First-principles data

| compound | symmetry | experiment | method | result |
|---|---|---|---|---|
| Ca₂B₂O₅ | P1̄ | - | r2SCAN+SOC | spin splitting of the valence band 0.00 meV; valence-band spin-splitting coefficient α 0.00 eV Å; spin-orbit-induced spin splitting in the conduction band 0.00 meV; CB spin-splitting coefficient α 0.00 eV Å |
| C₃H₃F₃NNaO₃S | Pnma | volume = 12.63 Å³/atom (173 K, diffraction) | r2SCAN+rVV10 | average volume per atom 12 Å3/atom |
| La₈GeSb₅ | I4̄ | - | r2SCAN+rVV10 | mean atoms-in-molecules (AIM) basin volume for La 25.5 Å³; mean atoms-in-molecules (AIM) basin volume for Ge 35.9 Å³; mean atoms-in-molecules (AIM) basin volume for Sb 41.2 Å³ |
| calcium lanthanum cobalt oxide CaLa₃Co₂O₈ | Cm | - | r2SCAN+U | distance between the nearest cobalt and oxygen atoms 1.88 Å; distance between the nearest lanthanum and oxygen atoms 2.29 Å; distance between the nearest calcium and oxygen atoms 2.36 Å |
| barium cerium thorium oxide Ba₂CeThO₆ | P2₁/c | - | r²SCAN | mean atoms-in-molecules (AIM) basin volume for Ba 24.4 Å³; mean atoms-in-molecules (AIM) basin volume for Ce 15.6 Å³; mean atoms-in-molecules (AIM) basin volume for Th 17.8 Å³; mean atoms-in-molecules (AIM) basin volume for O 15.8 Å³ |
| Y-Rh-Sn compound YRh₂Sn | Fm3̄m | - | r²SCAN | Y 4d partial density of states at the Fermi level per eV per Y atom 0.30; Rh 4d partial density of states at the Fermi level per eV per Rh atom 0.56; Sn 5s partial density of states at the Fermi level per eV per Sn atom 0.026; Sn 5p partial density of states at the Fermi level per eV per Sn atom 0.37 |
| rubidium lithium plutonium bromide Rb₂LiPuBr₆ | P2₁/c | - | r2SCAN+rVV10 | electron effective mass 33.00 mₑ |
| K2Cu2TeO6 | C2/m | - | r²SCAN | calculated band gap Eg 1.6 eV |